Calculated properties

| formula | symmetry | case | theory | atomic volume [Å3/atom] | observed |
|---|---|---|---|---|---|
| triclinic NaH2As3O9 | P-1, no. 2 | biaxially strained by +1% in the (001) plane | DFT-PBEsol | 12 | unstrained NaH2As3O9 (P-1): volume = 11.56 Å³/atom (diffraction) |
| hexagonal Hf3C2 | P63/mmc, no. 194 | - | MACE-MPA-0 (machine-learned potential) | 15 | - |
| tetragonal RbCuMnN2 | P-4m2, no. 115 | at a pressure of 1.5 GPa | DFT-PBE | 16 | - |
| tetragonal BaAl4 | I4/mmm, no. 139 | biaxially strained by +3% in the (001) plane | PET-MAD-S 1.6 (machine-learned potential) | 25 | - |